According to DFT-LDA, gallium mononitride (GaN) in P6_3/mmc (at 4.5 GPa) has a V/N of 13 A^3/atom. Experimentally, GaN (P63mc) at ambient pressure has a volume of 11.52 Å³/atom (diffraction).
According to PET-MAD-S 1.6 (machine-learned potential), Cs2YAgF6 in Fm-3m (+1.5% biaxial strain in the (110) plane) has a V/N of 20 A^3/atom.
According to r2SCAN meta-GGA, YScAlN3 in C2/m has a V/N of 12 A^3/atom.
At the GGA-PBEsol level, GaAlNAs in Pmm2 (-3% uniaxial strain along [001]) shows a V/N of 16 A^3/atom.
According to GGA-PBEsol, CoNiGeSi in Pmc2_1 has a V/N of 12 A^3/atom.
At the PET-OMAD-S (machine-learned potential) level, WC-type molybdenum monophosphide (-3% biaxial strain in the (10-10) plane) shows a V/N of 14 A^3/atom. In experiments on unstrained MoP (P-6m2), the volume is 14.35 Å³/atom (diffraction).
At the PET-MAD-S 1.6 (machine-learned potential) level, orthorhombic tin difluoride shows a V/N of 18 A^3/atom. In experiments on it, the volume is 18.11 Å³/atom (diffraction).
According to GGA-PBE, VTaC2 in P4/mmm has a V/N of 10 A^3/atom.
According to PET-OMat-S (machine-learned potential), MnNiTi2O6 in R3 has a V/N of 11 A^3/atom.
According to GGA-PBE, ZrNb2TiSi4 in Pmm2 (at 2.5 GPa) has a V/N of 16 A^3/atom.
According to SevenNet-l3i5 (machine-learned potential), CuPO2 in P4mm has a V/N of 10 A^3/atom.
At the GGA-PBEsol level, indium gallium zinc oxide (InGaZnO4) in R3m (+2% biaxial strain in the (0001) plane) shows a V/N of 12 A^3/atom.
At the GGA-PBEsol level, SiC7 in P-43m shows a V/N of 7 A^3/atom.
According to Stillinger-Weber (force field), zinc monosulfide (ZnS) in P6_3mc (started as P63mc (form 1)) has a V/N of 20 A^3/atom. As measured, ZnS (16-layer polytype, P63mc) has a volume of 19.78 Å³/atom (diffraction).
According to SevenNet-0 (machine-learned potential), GeHfO4 in P-6m2 has a V/N of 26 A^3/atom. As measured, GeHfO4 (I41/a) has a volume of 10.34 Å³/atom (diffraction).
At the RPBE level, MgHgZn2O4 in Pm shows a V/N of 14 A^3/atom.
According to DFT-LDA, MgCdZnO3 in Cm (+1.5% biaxial strain in the (001) plane) has a V/N of 13 A^3/atom.
At the MACE-MPA-0 (machine-learned potential) level, TaNb2MoCo8 in P-4m2 shows a V/N of 13 A^3/atom.
According to MACE-MPA-0 (machine-learned potential), Sr3MgPtO6 in R-3c has a V/N of 14 A^3/atom. Experimentally, it has a volume of 13.56 Å³/atom (293 K, diffraction).
According to GGA-PBE, AuIn in P3m1 has a V/N of 23 A^3/atom.
According to PET-OMat-S (machine-learned potential), CoFe in R-3m has a V/N of 11 A^3/atom. In the lab, CoFe (Pm-3m) shows a volume of 11.66 Å³/atom (diffraction).
At the GGA-PBEsol level, KScTi2O6 in Pmm2 (at 10 GPa) shows a V/N of 11 A^3/atom.
According to PET-OMat-S (machine-learned potential), Ga3P2As in Cm (Imm2 order) has a V/N of 22 A^3/atom.
At the MACE-MPA-0 (machine-learned potential) level, LiAg3Br4 in C2/m shows a V/N of 24 A^3/atom.